Calculated properties

crystal	space group	case	theory	remark	result	measured
B₂O₃	R3̄c, No. 167	atomically thin sheet, layer count 4	LDA	-	electron affinity 2.96 eV	-
cubic CdS(110) surface	F4̄3m, No. 216	film 10.3 angstroms in thickness	PBE+D3	-	computed band gap 1.75 eV	bulk CdS (sphalerite, F-43m): band gap 2.42 eV (298 K)
HfMoCN	P3m1	(11-20) surface, 7.4 Å film	LDA	-	surface energy 3.11 J/m2	-
AuCu3-type LaPd₃	-	-	SevenNet-0 (machine-learned potential)	-	volume 19.0 Å³/atom	volume 18.89 Å³/atom (diffraction)
Ti₄GaAlC₂	P6̄m2, No. 187	point defect B_C, 1-in-8 replacement	MACE-MPA-0 (machine-learned potential)	-	substitution energy 1.46 eV	-
PdNiGeSi	Pmn2₁, No. 31	-	GGA-PBE	-	lowest optical phonon at the zone centre (negative if imaginary) 93.70 cm⁻¹	-
Hf₄CN₃	Pm3̄m, No. 221	-	PET-OMat-S (machine-learned potential)	-	volume 11.9 Å³/atom	-
Al₃As₂Sb	Imm2, No. 44	point defect V_Sb[0], 30-site supercell	AM05	doubtful: the moment doesn't fit the electron count, so bands are partly filled on this k-mesh	computed widest gap near the Fermi level 0.529 eV; computed gap between filled and empty levels 0.000 eV	-
NiAl	Cmmm, No. 65	point defect Mn_Ni, 25% Mn doping, +1.6% biaxial strain in the (110) plane	GGA-PBE	-	density of states within about 0.4 eV of the Fermi level 0.397 states/eV per atom	-
HfW₂NbO₈	P2/m, No. 10	point defect V_O[0] (next to 2 Nb and 1 W), 24-site supercell	r²SCAN	-	density of states within about 0.4 eV of the Fermi level 0.302 states/eV per atom	-
ordered SnS₀.₅Se₀.₅	Amm2, No. 38	atomically thin sheet, layer count 3	rev-vdW-DF2	doubtful	electron effective mass 0.10 m_e	-
InGaAl₂N₄(100) surface	I4̄, No. 82	film 9.1 angstroms in thickness	GGA-PBEsol	-	mean distance to the nearest neighbour 1.870 Å; distance between the film's outermost nuclei 8.296 Å; shortest distance between two atoms 1.465 Å	-